Simulation summary

With DFT (LDA), we obtain for trigonal Ga3PSb2 in P3m1 a theoretical energy gap between occupied and unoccupied states of 0.000 eV.
Calculations on a sheet of WSSe in R3m (4 layers) with RPBE yield a theoretical band-gap energy of 0.00 eV. Experiment gives WSSe (R3m) an optical gap of 1.84 eV (film, 1 layer, photoluminescence band centre).
With DFT-PBEsol, we obtain for monoclinic Ge4S2SeTe in Cm a bulk modulus B0 of 47 GPa.
With HSEsol, we obtain for a 2D sheet of monoclinic AsP in C2 (2L) a theoretical smallest valence-to-conduction band gap at the same k-point of 0.792 eV. In the lab, bulk AsP (alloy, Cmce) shows a band gap of 0.23 eV (FTIR absorption).
Calculations on trigonal Be2GaTi3 in P-3m1 with DFT (r2SCAN) yield a near-Fermi-level density of states (DOS, window half-width ≈ 0.4 eV) of 0.620 states/eV per atom and a formation energy referenced to the Pm-3m phases of BeTi and GaTi of -0.550 meV/atom.
With MACE-MPA-0 (machine-learned potential), we obtain for a 2D sheet of orthorhombic Ge2NCl in Pmn2_1 (1L nanosheet) (remark: doubtful: it includes the strain energy of another functional's geometry) a ΔEf of -0.16 eV atom⁻¹.
Calculations on orthorhombic NaAuPb(110) surface in Fmmm (4.9 Å thick film) with DFT-PBEsol yield a near-Fermi-level density of states (DOS, window half-width ≈ 0.2 eV) of 0.552 states/eV per atom.
With DFT (r2SCAN), we obtain for a sheet of TiPBr an a-axis length of 3.565 Å and a thickness d from the bottommost to the topmost atom of 2.997 Å.